{"formula": "ZnCrSi", "sg": "C2", "xc": "SevenNet-l3i5 (machine-learned potential)", "E_form [eV/atom]": -0.01}
{"formula": "SrSnO₂S", "sg": "P4/mmm", "xc": "SevenNet-0 (machine-learned potential)", "remark": "without LO-TO splitting", "highest optical phonon frequency at Γ [cm^-1]": 551}
{"formula": "Ge₃Si", "sg": "R3m", "case": "-1.2% (112̄0) biaxial strain", "xc": "Tersoff (force field)", "energy relative to the unstrained structure [meV atom⁻¹]": 3.713, "avg. in-plane stress (+ = tension) [GPa]": -2.309}
{"formula": "CuAlTe₂", "sg": "I4̄2d", "case": "ε = +2.4% along [110], all other strain components zero", "experiment": "unstrained CuAlTe2 (chalcopyrite, I-42d): band gap 2.06 eV (300 K)", "xc": "HSE06 hybrid DFT", "calculated minimum vertical band gap [eV]": 1.821}
{"formula": "Y2Ni8GaAl", "sg": "Cmmm", "case": "+0.5% biaxial strain in the (010) plane", "xc": "optB88-vdW", "average DOS within approximately ±0.4 eV of the Fermi level [states/eV per atom]": 0.641}
{"formula": "ScGe₂SbTe₅", "sg": "P3m1", "xc": "HSE06 hybrid DFT", "calculated minimum vertical band gap [eV]": 0.661}
{"formula": "Sn3SSe5", "sg": "P3m1", "case": "on the lattice of Pt3SSe5", "experiment": "unstrained Sn3SSe5 (alloy, P-3m1): optical gap 1.41 eV (300 K, piezoreflectance)", "xc": "rVV10", "calculated band-gap energy [eV]": 0.00}
{"formula": "NiBr2", "sg": "P-3m1", "xc": "DFT-LDA", "magnetic moment [μ_B/atom]": 0.66}
{"formula": "Ga₃AlO₆", "sg": "Cm", "case": "-0.5% (100) biaxial strain", "xc": "DFT (PBE)", "lattice constant a [Å]": 12.37, "lattice constant b [Å]": 3.025, "unit-cell parameter c [Å]": 5.809, "D_calc [g/cm3]": 5.226, "average nearest-neighbor distance [Å]": 1.877, "distance from oxygen to the closest atom in its first coordination shell [Å]": 1.852}
{"formula": "cubic perovskite CsCaF₃", "sg": "Pm3̄m", "case": "+2% (001) biaxial strain", "xc": "MACE-MPA-0+D3(BJ) (machine-learned potential)", "energy relative to the unstrained structure [meV atom⁻¹]": 4.752, "avg. in-plane stress (+ = tension) [GPa]": 1.933}
{"formula": "Mg₂ZrTiO₆", "sg": "P4/mmm", "xc": "DFT (PBEsol)", "calculated minimum vertical band gap [eV]": 1.118}
{"formula": "alpha-HgS", "case": "-1% (0001) biaxial strain", "xc": "PBE+D3(BJ)", "lowest ω_opt(Γ) (< 0 if imaginary) [cm^-1]": 33.66}